Calculated properties

Lu12Zr10GeSiO42 [Cm]
functional: DFT (r2SCAN)
net magnetic moment μ: 0.00 μB/atom

O₄SnW [Pnma, No. 62]
functional: DFT (r2SCAN)
volume per atom: 17.9 Å³ per atom
measured: O4SnW (Pnna): volume 13.65 Å³/atom (diffraction)

ordered SnSe₀.₇₅S₁.₂₅ [Cm, No. 8]
functional: hybrid DFT (HSE06)
calculated minimum direct band gap: 1.31 eV
measured: SnSe0.75S1.25 (alloy, P-3m1): optical gap 1.71 eV (300 K, piezoreflectance)

Lu₂O₅Ti [Cmcm, No. 63]
functional: DFT (r2SCAN)
net magnetic moment μ: 0.00 μB/atom

AuNa₇O₁₂Si₄(100) surface [P1, No. 1]
functional: DFT (r2SCAN)
surface energy: 0.42 J/m^2

AcAlN2 [P21/c]
functional: DFT (r2SCAN)
bulk modulus K: 102 GPa

F₇InSn [P2₁, No. 4]
functional: r²SCAN+rVV10
calculated minimum direct band gap: 4.14 eV

Sm5TlSi2 [I4/mcm]
functional: r²SCAN+rVV10
elongation of the equilibrium morphology: 1
flatness of the equilibrium crystal shape: 1.08
largest {hkl} Wulff area fraction: 23 %
area-weighted mean surface energy from the Wulff construction: 1.24 J/m^2
formation energy of a 5-nanometer particle: -0.408 eV/atom
Wulff shape sphericity Ψ: 0.98